* InMn2NaSe4 in I-42m: SevenNet-l3i5 (machine-learned potential) shear modulus (VRH average) 9.58 GPa, modulus of elasticity (Hill average) 26.43 GPa, Poisson's ratio (Hill) 0.380, speed of sound (longitudinal, polycrystalline) 3.477 km/s, polycrystalline transverse sound velocity 1.529 km/s, Debye characteristic temperature from elastic data 168.1 K
* PbCd5Se6 in P-3m1: PET-OMAD-S (machine-learned potential) shear modulus (VRH average) 27.28 GPa, modulus of elasticity (Hill average) 71.35 GPa, elastic tensor component C11 95.83 GPa, elastic tensor component C12 41.07 GPa, elastic tensor component C13 47.43 GPa, elastic tensor component C33 92.97 GPa
* GaScMgO4 in Imma: MACE-MPA-0 (machine-learned potential) shear modulus (VRH average) 71.40 GPa, modulus of elasticity (Hill average) 185.7 GPa, Poisson's ratio (Hill) 0.300, speed of sound (longitudinal, polycrystalline) 7.741 km/s, polycrystalline transverse sound velocity 4.135 km/s, Debye characteristic temperature from elastic data 608.7 K
* ScInN2 in P-4m2: PBE shear modulus (VRH average) 44.88 GPa, modulus of elasticity (Hill average) 120.8 GPa, elastic tensor component C11 219.6 GPa, elastic tensor component C12 65.94 GPa, elastic tensor component C13 111.2 GPa
* GaIn3N3As in Amm2: GFN1-xTB (tight binding) shear modulus (VRH average) 24.51 GPa, modulus of elasticity (Hill average) 66.11 GPa, Poisson's ratio (Hill) 0.349, estimated Vickers hardness (empirical correlation) 3.701 GPa, speed of sound (longitudinal, polycrystalline) 4.164 km/s, polycrystalline transverse sound velocity 2.006 km/s
* AlGaInN3 in P3m1: PBEsol shear modulus (VRH average) 81.91 GPa, modulus of elasticity (Hill average) 211.6 GPa, elastic tensor component C11 295.9 GPa, elastic tensor component C12 105.3 GPa, elastic tensor component C13 89.51 GPa
* AlScCu2O4 in P-3m1: r²SCAN+rVV10 shear modulus (VRH average) 60.22 GPa, modulus of elasticity (Hill average) 161.3 GPa, elastic tensor component C11 244.7 GPa, elastic tensor component C12 84.35 GPa, elastic tensor component C13 108.3 GPa
* ScSbSe2Te in R3m: LDA shear modulus (VRH average) 28.53 GPa, modulus of elasticity (Hill average) 70.92 GPa, elastic tensor component C11 96.07 GPa, elastic tensor component C12 27.26 GPa, elastic tensor component C13 25.43 GPa
* MoW4NbC6 in P-6m2: PET-MAD-S 1.6 (machine-learned potential) shear modulus (VRH average) 208.8 GPa, modulus of elasticity (Hill average) 511.6 GPa, elastic tensor component C11 575.4 GPa, elastic tensor component C12 171.1 GPa, elastic tensor component C13 150.0 GPa, elastic tensor component C33 703.8 GPa
* Tl2BC2 in I4/mmm: PET-MAD-S 1.6 (machine-learned potential) shear modulus (VRH average) 26.57 GPa, modulus of elasticity (Hill average) 69.70 GPa, elastic tensor component C11 120.2 GPa, elastic tensor component C12 31.42 GPa, elastic tensor component C13 26.67 GPa, elastic tensor component C33 146.1 GPa
* ScSbO4 in I4_1/amd: LDA shear modulus (VRH average) 41.02 GPa, modulus of elasticity (Hill average) 113.4 GPa, elastic tensor component C11 249.8 GPa, elastic tensor component C12 88.61 GPa, elastic tensor component C13 113.7 GPa
* MoZrN2 in P3m1: PET-OMAD-S (machine-learned potential) shear modulus (VRH average) 154.3 GPa, modulus of elasticity (Hill average) 391.4 GPa, elastic tensor component C11 422.3 GPa, elastic tensor component C12 160.7 GPa, elastic tensor component C13 204.1 GPa, elastic tensor component C33 601.0 GPa
* Mg2AsCl in P3m1: MACE-MPA-0+D3(BJ) (machine-learned potential) shear modulus (VRH average) 14.11 GPa, modulus of elasticity (Hill average) 38.75 GPa, elastic tensor component C11 77.87 GPa, elastic tensor component C12 44.67 GPa, elastic tensor component C13 28.97 GPa, elastic tensor component C33 98.90 GPa
* ZnCaO2 in I4_1/amd: MACE-MPA-0 (machine-learned potential) shear modulus (VRH average) 60.48 GPa, modulus of elasticity (Hill average) 155.7 GPa, elastic tensor component C11 177.1 GPa, elastic tensor component C12 58.32 GPa, elastic tensor component C13 98.60 GPa, elastic tensor component C33 283.0 GPa
* Pb3Si4Ge7 in Cm: PET-OMat-S (machine-learned potential) shear modulus (VRH average) 29.43 GPa, modulus of elasticity (Hill average) 73.92 GPa
* AlGa4InN6 in P3m1: GFN1-xTB (tight binding) shear modulus (VRH average) 46.48 GPa, modulus of elasticity (Hill average) 119.8 GPa, elastic tensor component C11 161.3 GPa, elastic tensor component C12 63.54 GPa, elastic tensor component C13 52.59 GPa, elastic tensor component C33 191.6 GPa
* hafnium silicate in Cmmm: MACE-MPA-0 (machine-learned potential) shear modulus (VRH average) 129.8 GPa, modulus of elasticity (Hill average) 327.8 GPa, Poisson's ratio (Hill) 0.263, speed of sound (longitudinal, polycrystalline) 7.408 km/s, polycrystalline transverse sound velocity 4.202 km/s, Debye characteristic temperature from elastic data 641.6 K; vs lab value: HfSiO4 (I41/amd): Young's modulus = 297 GPa (powder, nanoindentation)
* SnZn4SSe4 in C2/m: PET-OMat-S (machine-learned potential) shear modulus (VRH average) 20.63 GPa, modulus of elasticity (Hill average) 52.96 GPa
* ordered Ge0.25Si0.75O2 in P2/m, using the SnSi3O8 cell parameters: MACE-MPA-0+D3(BJ) (machine-learned potential) shear modulus (VRH average) 160.3 GPa, modulus of elasticity (Hill average) 375.8 GPa, Poisson's ratio (Hill) 0.172, speed of sound (longitudinal, polycrystalline) 9.597 km/s, polycrystalline transverse sound velocity 6.041 km/s, Debye characteristic temperature from elastic data 952.7 K
* YSc2Ga2N5 in R-3m: MACE-MPA-0 (machine-learned potential) shear modulus (VRH average) 82.48 GPa, modulus of elasticity (Hill average) 215.0 GPa, elastic tensor component C11 331.7 GPa, elastic tensor component C12 129.9 GPa, elastic tensor component C13 91.26 GPa, elastic tensor component C33 351.0 GPa
* GeHf2N4 in Pm: SevenNet-0 (machine-learned potential) shear modulus (VRH average) 43.12 GPa, modulus of elasticity (Hill average) 116.1 GPa, Poisson's ratio (Hill) 0.346, speed of sound (longitudinal, polycrystalline) 4.872 km/s, polycrystalline transverse sound velocity 2.363 km/s, Debye characteristic temperature from elastic data 321.1 K
* Ag3IBr2 in P-3m1: GFN1-xTB (tight binding) shear modulus (VRH average) 11.47 GPa, modulus of elasticity (Hill average) 32.18 GPa, elastic tensor component C11 72.02 GPa, elastic tensor component C12 47.85 GPa, elastic tensor component C13 49.78 GPa
* ytterbium niobate in Cmmm: MACE-MPA-0 (machine-learned potential) shear modulus (VRH average) 40.06 GPa, modulus of elasticity (Hill average) 108.3 GPa, Poisson's ratio (Hill) 0.352, speed of sound (longitudinal, polycrystalline) 5.177 km/s, polycrystalline transverse sound velocity 2.476 km/s, Debye characteristic temperature from elastic data 344.2 K
* Zr3Hf4N7 in R-3m: PET-OMAD-S (machine-learned potential) shear modulus (VRH average) 146.1 GPa, modulus of elasticity (Hill average) 368.0 GPa, elastic tensor component C11 436.7 GPa, elastic tensor component C12 140.2 GPa, elastic tensor component C13 188.2 GPa, elastic tensor component C33 384.0 GPa
* SnSi13 in R3, using the GeSi13 cell parameters: r2SCAN shear modulus (VRH average) 65.21 GPa, modulus of elasticity (Hill average) 162.0 GPa, elastic tensor component C11 199.5 GPa, elastic tensor component C12 61.81 GPa, elastic tensor component C13 52.47 GPa
* Ga2AlP2As in I-4m2: GFN1-xTB (tight binding) shear modulus (VRH average) 35.57 GPa, modulus of elasticity (Hill average) 90.36 GPa, elastic tensor component C11 120.4 GPa, elastic tensor component C12 28.81 GPa, elastic tensor component C13 48.97 GPa, elastic tensor component C33 95.37 GPa
* iron in Fm-3m: PET-MAD-S 1.6 (machine-learned potential) shear modulus (VRH average) 150.2 GPa, modulus of elasticity (Hill average) 374.5 GPa, elastic tensor component C11 370.6 GPa, elastic tensor component C12 184.9 GPa, elastic tensor component C44 207.2 GPa, Poisson's ratio (Hill) 0.247; vs lab value: Fe (Im-3m): shear modulus = 82 GPa (polycrystal, electrolytic), Young's modulus = 206 GPa (293 K); Fe (bcc, Im-3m): Poisson's ratio = 0.291
* SnZrCa2O6 in Pmm2: rigid-ion Morse (force field) shear modulus (VRH average) 75.23 GPa, modulus of elasticity (Hill average) 193.3 GPa, Poisson's ratio (Hill) 0.285, speed of sound (longitudinal, polycrystalline) 7.296 km/s, polycrystalline transverse sound velocity 4.002 km/s, Debye characteristic temperature from elastic data 555.8 K
* LiBiO3 in R-3: SevenNet-l3i5 (machine-learned potential) shear modulus (VRH average) 16.61 GPa, modulus of elasticity (Hill average) 45.82 GPa, elastic tensor component C11 154.5 GPa, elastic tensor component C12 73.25 GPa, elastic tensor component C13 22.58 GPa, elastic tensor component C33 78.45 GPa
* Hg3SeTe2 in P3m1: PBEsol (remark: doubtful) shear modulus (VRH average) 12.70 GPa, modulus of elasticity (Hill average) 34.78 GPa, elastic tensor component C11 64.91 GPa, elastic tensor component C12 37.53 GPa, elastic tensor component C13 30.33 GPa, elastic tensor component C33 73.02 GPa
* galena (lead sulfide) in Fm-3m: LDA shear modulus (VRH average) 36.16 GPa, modulus of elasticity (Hill average) 91.76 GPa, elastic tensor component C11 164.7 GPa, elastic tensor component C12 16.83 GPa, elastic tensor component C44 21.41 GPa; vs lab value: shear modulus = 31.9 GPa (galena, 298 K, isotropic average), Young's modulus = 70.2 GPa (300 K, from measured sound speeds, ultrasonic pulse-echo), C11 = 127 GPa (galena, single crystal, 298 K), C12 = 29.8 GPa (cubic), C44 = 25 GPa (single crystal)
* Ga2InScO6 in P-3m1: SevenNet-l3i5 (machine-learned potential) shear modulus (VRH average) 74.47 GPa, modulus of elasticity (Hill average) 195.2 GPa, elastic tensor component C11 259.8 GPa, elastic tensor component C12 134.8 GPa, elastic tensor component C13 124.8 GPa, elastic tensor component C33 255.1 GPa